First-principles data

Fe3Ga (space group Cmcm)
functional: PBEsol
DOS near EF (about ±0.4 eV): 0.825 states/eV per atom
spin polarisation of the electronic states near the Fermi level: -6.79 %
maximum local spin moment: 2.173 μ_B
measured: Fe3Ga (Fm-3m): ordered moment 1.7 μB (for Fe)

SiO2 (space group Pmma), N substituting for O (site 2 of 4), 1 in 24
functional: RS-DDH
remark: doubtful
calculated largest energy gap near the Fermi level: 6.314 eV
measured: undoped SiO2 (phase not stated): band gap 9.0 eV (indirect)

orthorhombic GeSi7 (space group No. 51), neutral Si antisite on the Ge site (SiGe), silicon-rich, 32 atoms/cell
functional: WC
E_form: 0.04 eV

IrRhZnSn, (110) film, about 9 Å thick
functional: rev-vdW-DF2
work function φ: 5.04 eV